DFT results

Q: What does DFT-PBEsol give for MgZnO2 (magnesium zinc oxide) (P-4m2, no. 115) ((001) biaxial strain, ε = -2%)?
A: The average volume per atom is 12 Å3/atom.

Task: estimate the r2SCAN+rVV10 result for Co2PdSn4 (R-3m).
Answer: average volume per atom 19 Å3/atom

Q: What does r2SCAN+D3(BJ) give for Mo2S2SeTe (P1, no. 1)?
A: The average volume per atom is 20 Å3/atom.

Q: What does sX-LDA give for stannite-type CdCu2SiTe4 (uniaxial strain ε = -1% along [100])?
A: The average volume per atom is 28 Å3/atom.

Task: estimate the DFT-PBEsol result for Hg4CdSe4Te (Imm2, no. 44).
Answer: average volume per atom 30 Å3/atom

Task: estimate the AM05 result for Ni2SnSb (nickel tin antimonide) (P-6m2, no. 187) ((0001) biaxial strain, ε = -1.2%).
Answer: average volume per atom 16 Å3/atom

Task: estimate the DFT-r2SCAN result for CaNi2Si (P63/mmc).
Answer: average volume per atom 17 Å3/atom
In the lab, it shows a volume of 17.16 Å³/atom (diffraction).

Q: What does SevenNet-l3i5 (machine-learned potential) give for SrCo2Al3 (P6/mmm)?
A: The average volume per atom is 17 Å3/atom.

Task: estimate the PET-OMat-S (machine-learned potential) result for Sc2TiGaC (scandium titanium gallium carbide) (P4/mmm, no. 123).
Answer: average volume per atom 17 Å3/atom

Task: estimate the DFT-PBEsol result for thortveitite-type Sc2Ge2O7 (C2/m, no. 12).
Answer: average volume per atom 12 Å3/atom

Task: estimate the AM05 result for LaCu2Zn2B (P4/mmm).
Answer: average volume per atom 15 Å3/atom

Q: What does DFT-r2SCAN give for TaCrC (P3m1) (+1.5% biaxial strain in the (11-20) plane)?
A: The average volume per atom is 12 Å3/atom.

Task: estimate the DFT-PBEsol result for EuRuIrGe2 (europium ruthenium iridium germanide) (F222, no. 22).
Answer: average volume per atom 18 Å3/atom

Task: estimate the rVV10 result for LaClBrI (R3m, no. 160).
Answer: average volume per atom 35 Å3/atom

Q: What does DFT-PBEsol give for BaBO3 (P1, no. 1) (P = 4.5 GPa)?
A: The average volume per atom is 14 Å3/atom.

Task: estimate the PET-OMAD-S (machine-learned potential) result for gamma-MoC ((10-10) biaxial strain, ε = +3%).
Answer: average volume per atom 11 Å3/atom

Task: estimate the optB88-vdW result for intermetallic Zr4Ag3In (P4/mmm, no. 123).
Answer: average volume per atom 20 Å3/atom

Task: estimate the AM05 result for PtAgCu (I4mm).
Answer: average volume per atom 14 Å3/atom

Task: estimate the MACE-MPA-0+D3(BJ) (machine-learned potential) result for SiH3Cl (Cmc21, no. 36) (P = 4 GPa).
Answer: average volume per atom 13 Å3/atom

Q: What does revTPSS give for WHfGe2Si2 (P4mm, no. 99)?
A: The average volume per atom is 15 Å3/atom.

Task: estimate the DFT-r2SCAN result for intermetallic Ta2Co2Ir3Rh (Fmmm, no. 69).
Answer: average volume per atom 14 Å3/atom

Q: What does PET-OMat-S (machine-learned potential) give for TiTaSi (titanium tantalum silicide) (P4/nmm, no. 129)?
A: The average volume per atom is 17 Å3/atom.

Task: estimate the SevenNet-0+D3(BJ) (machine-learned potential) result for In2WO6 (indium tungsten oxide) (P-31m, no. 162).
Answer: average volume per atom 12 Å3/atom

Task: estimate the SOGGA result for CuGe2Sb3 (Cm, no. 8).
Answer: average volume per atom 27 Å3/atom

Task: estimate the DFT-HSE06 result for PbCaSO6 (P312, no. 149).
Answer: average volume per atom 12 Å3/atom

Q: What does DFT (LDA) give for InGa2AlP4 (indium gallium aluminum phosphide) (P-4m2, no. 115)?
A: The average volume per atom is 21 Å3/atom.

Q: What does DFT-r2SCAN give for Na2Pb2S3 (C2/m) (+1.5% uniaxial strain along [001])?
A: The average volume per atom is 29 Å3/atom.

Q: What does DFT-HSE06 give for intermetallic Zr2VAl3 (R-3m, no. 166) (uniaxial strain ε = +1.2% along [0001])?
A: The average volume per atom is 18 Å3/atom.

Task: estimate the AM05 result for intermetallic MgY2Ag (P4mm, no. 99).
Answer: average volume per atom 25 Å3/atom

Task: estimate the optB88-vdW result for intermetallic Ba2AuCu (R3m, no. 160).
Answer: average volume per atom 38 Å3/atom

Q: What does PET-MAD-S 1.6 (machine-learned potential) give for Co3Si (P63/mmc) (+2% biaxial strain in the (10-10) plane)?
A: The average volume per atom is 10 Å3/atom.

Q: What does mBEEF give for YPd3P (I4mm)?
A: The average volume per atom is 17 Å3/atom.